compound	space group	system	functional	remark	result	experiment
Y$_{3}$Sc$_{4}$N$_{7}$	R$\bar{3}$m, No. 166	ordered, space group R$\bar{3}$m, 14% unlike pairs	PET-MAD-S 1.6 (machine-learned potential)	-	energy difference ΔE with respect to the R3m ordered configuration 0.932 meV per atom	-
Ti$_{3}$Ta$_{5}$C$_{4}$	P3m1, No. 156	-0.5% strain applied along the [0001] axis	PW91	-	calculated band gap E$_{g}$ 0.00 eV	-
wurtzite SiC	-	sheared by +2.25% between the [0001] and [1$\bar{1}$00] axes	PBEsol	without LO-TO splitting	top zone-centre optical mode 828 cm^-1	unstrained SiC (3-layer polytype, F-43m): highest zone-centre phonon = 795 cm⁻¹ (Raman)
B1 CsCl	-	-	PBEsol	-	volume per atom 40.9 A^3/atom	volume = 43.24 Å³/atom (diffraction)
SiO2	Fd-3m	-1.2% uniaxial strain along [111]	LDA	-	softest optical mode frequency at q = 0 (negative if unstable) -101.8 cm^-1	-
BaSrHfPbO$_{6}$	F$\bar{4}$3m, No. 216	-	PBEsol	-	calculated band gap E$_{g}$ 2.50 eV	-
cubic Laves phase EuPd$_{2}$	-	-	r2SCAN+rVV10	doubtful	electronic DOS in a window of about ±0.2 eV centered on the Fermi energy 1.102 states/eV per atom; spin polarization near E$_{F}$ 74.03 %	-
SrTl	Pm$\bar{3}$m, No. 221	-	r²SCAN	-	electronic DOS in a window of about ±0.2 eV centered on the Fermi energy 0.548 states/eV per atom; ⟨v$_{F}$⟩ 8.401 10⁵ m/s	-
α-GeSe	Pnma, No. 62	-	LDA	-	volume per atom 21.8 A^3/atom	volume = 22.91 Å³/atom (diffraction)
Ge$_{4}$InBi$_{3}$Te$_{10}$	Pm, No. 6	-	rev-vdW-DF2	doubtful: the gap is so narrow that the bands may be crossed or inverted	calculated minimum vertical band gap 0.369 eV	-
Ag$_{3}$Sn	Pm$\bar{3}$m, No. 221	-	PET-OMAD-S (machine-learned potential)	-	enthalpy of formation -0.03 eV atom⁻¹	Ag3Sn (Pmmn): formation enthalpy = -18.76 kJ/mol (298.15 K, solid-state EMF at 327-427 K)
InAlO$_{3}$	R32, No. 155	-	r²SCAN	-	electron band mass 0.28 m₀	-
NbSi$_{4}$CGe$_{4}$	R3m, No. 160	-	LDA+SOC	doubtful: it includes the strain energy of another functional's geometry	enthalpy of formation 0.37 eV atom⁻¹	-
LiCu$_{3}$O$_{2}$	R$\bar{3}$m, No. 166	-	PBEsol	doubtful	electron band mass 1.09 m₀	-
HfTa$_{2}$NbO$_{8}$	Imm2, No. 44	-3% strain applied along the [010] axis	rev-vdW-DF2	-	electronic DOS in a window of about ±0.4 eV centered on the Fermi energy 0.368 states/eV per atom	-
Ni$_{3}$Sn$_{2}$Bi$_{2}$	Cm, No. 8	-	SevenNet-0 (machine-learned potential)	-	enthalpy of formation -0.13 eV atom⁻¹	-
TiSeS	P3m1, No. 156	-	vdW-DF2	-	volume per atom 23.7 A^3/atom	-
2H-BaCoO$_{3}$	-	under biaxial strain of +1% in the (0001) plane	PBEsol	-	perpendicular strain ε$_{⊥}$ along the (0001) normal -0.260 %	-
wurtzite CdTe	P63mc	+1% uniaxial strain along [1-100]	PBEsol	-	direction-averaged hole mass m$_{h}$ (harmonic mean) 0.165 m₀; ΔE vs. the undeformed cell 0.384 meV per atom; σ (uniaxial, tension positive) 0.405 GPa	unstrained CdTe (zincblende, F-43m): hole mass = 0.63 m_e (300 K)
Ge$_{3}$SiO$_{8}$	C2/m, No. 12	-1% strain applied along the [001] axis	LAK	-	direction-averaged hole mass m$_{h}$ (harmonic mean) 1.329 m₀; ΔE vs. the undeformed cell 1.014 meV per atom; σ (uniaxial, tension positive) -2.706 GPa	-
La$_{2}$VMoN$_{4}$	P$\bar{6}$m2, No. 187	under biaxial strain of +3% in the (0001) plane	PET-MAD-S 1.6 (machine-learned potential)	-	volume per atom 13.0 A^3/atom	-
cubic antiperovskite Ba$_{3}$NAs	-	-0.5% strain applied along the [111] axis	r²SCAN	doubtful: two programs disagree under PBEsol	volume per atom 31.6 A^3/atom	-
KYCu$_{10}$	P6/mmm, No. 191	-	PBEsol	-	lattice parameter a 5.048 Å; length of lattice vector c 8.005 Å; crystallographic density D$_{x}$ 7.177 g cm⁻³; average nearest-neighbor distance 2.539 Å	-
Ta2Br	C2/m	-	PBEsol	-	enthalpy of formation 0.08 eV atom⁻¹	-